| Formula | Symmetry | observed | Functional | Result |
|---|---|---|---|---|
| WVC | P$\bar{3}$m1 | - | r²SCAN+SOC | density of states within about 0.2 eV of the Fermi level 0.465 states/eV per atom |
| ordered Ga$_{0.25}$Al$_{0.75}$As$_{0.75}$Sb$_{0.25}$ | P3m1 | - | SevenNet-0+D3(BJ) (machine-learned potential) | lowest optical phonon at the zone centre (negative if imaginary) 41.57 cm⁻¹ |
| α-V$_{2}$O$_{5}$ | Pmmn | smallest direct gap 2.3 eV (powder, diffuse reflectance) | PBEsol | theoretical smallest direct gap 2.083 eV |
| In$_{3}$C$_{2}$ | R$\bar{3}$m | - | PET-OMAD-S (machine-learned potential) | lowest optical phonon at the zone centre (negative if imaginary) 38.65 cm⁻¹ |